{"formula": "rock-salt HfC", "sg": "Fm-3m", "case": "(110) surface, 4.9 Å film", "xc": "WC", "theoretical VBM–CBM gap [eV]": 0.00}
{"formula": "TiMoN", "sg": "I-4m2, no. 119", "xc": "GGA-PBEsol", "formation energy [eV per atom]": -0.97}
{"formula": "FeCoB (110)", "sg": "Fmmm, no. 69", "case": "film thickness 3.5 Å", "xc": "LDA", "DOS near EF (about ±0.2 eV) [states/eV per atom]": 0.911, "spin polarisation of the electronic states near the Fermi level [%]": -47.47, "maximum spin magnetic moment on a single atom [μ_B]": 2.579}
{"formula": "BiSbS3", "case": "sheet", "xc": "PBE+D3(BJ)", "CBM effective mass [mₑ]": 0.16}
{"formula": "TiAu4", "sg": "C2/m, no. 12", "case": "Nb incorporated on the Ti sublattice (Nb_Ti), 1 out of 6", "xc": "GGA-PBE", "remark": "doubtful", "DOS near EF (about ±0.4 eV) [states/eV per atom]": 0.578}
{"formula": "RuIr3O8", "sg": "Cmmm, no. 65", "case": "neutral Ru-on-Ir antisite defect (Ru_Ir) (site 1 of 2), pure-element reservoirs, 24-atom supercell", "xc": "SCAN", "remark": "doubtful: it includes the strain energy of another functional's geometry", "defect formation enthalpy ΔHf [eV]": -0.90}
{"formula": "Ga3N2P", "sg": "P3m1, no. 156", "case": "neutral Ga-on-N antisite defect (Ga_N) (site 3 of 4), 36-atom simulation cell", "xc": "GGA-PBE", "remark": "doubtful", "DOS near EF (about ±0.4 eV) [states/eV per atom]": 0.193}
{"formula": "HfTiV2O8", "sg": "P1", "xc": "PBE+rVV10L", "DOS near EF (about ±0.4 eV) [states/eV per atom]": 0.331, "spin polarisation of the electronic states near the Fermi level [%]": 92.66, "maximum spin magnetic moment on a single atom [μ_B]": 0.990}
{"formula": "PbSn (100)", "sg": "Pmma, no. 51", "case": "film thickness 4.7 Å", "xc": "PBE+SOC", "theoretical VBM–CBM gap [eV]": 0.00}
{"formula": "GeBiSbS4", "sg": "R3m, no. 160", "xc": "rev-vdW-DF2", "a-axis length [Å]": 3.910, "c-axis length [Å]": 37.86}
{"formula": "fcc Co", "expt.": "saturation moment per atom 1.7 μB (close-packed cubic)", "xc": "GGA-PBEsol", "net magnetization [Bohr magnetons per atom]": 1.62}
{"formula": "CsK3Se6", "sg": "Cm", "xc": "GGA-PBE", "crystal density [g/cc]": 3.516, "mean nearest-neighbor separation [Å]": 2.819, "a-axis length [Å]": 10.85, "b [Å]": 7.870, "c-axis length [Å]": 8.012, "β angle of the conventional unit cell [°]": 91.46}
{"formula": "Ge2NBr", "sg": "Pmn21, no. 31", "xc": "LDA", "orientationally averaged effective hole mass (harmonic average) [mₑ]": 0.448}
{"formula": "CoP2", "sg": "P21/c", "case": "(010) surface, 11.1 Å film", "expt.": "bulk CoP2 (P21/c): band gap 0.34 eV (powder, temperature dependence of resistivity)", "xc": "r2SCAN0", "remark": "doubtful: the step to a band edge, which was taken from another method's bands, may not hold here", "theoretical minimum vertical band gap [eV]": 1.502}
{"formula": "TaTe2", "sg": "P63/mmc, no. 194", "case": "freestanding sheet, N = 3 layers", "xc": "GGA-PBE", "work function [eV]": 5.00}
{"formula": "LaYI6", "sg": "R3, no. 146", "xc": "LDA", "orientationally averaged effective hole mass (harmonic average) [mₑ]": 0.615, "mixing enthalpy with respect to R-3 YI3 and R-3 LaI3 [meV/atom]": 1.057, "isotropic shear modulus μ (Hill approximation) [GPa]": 5.91, "Young's modulus (Voigt–Reuss–Hill average) [GPa]": 15.13, "largest normal-mode wavenumber at the simulation cell's Brillouin-zone center [1/cm]": 181.6, "Poisson's ratio (Voigt–Reuss–Hill average)": 0.279}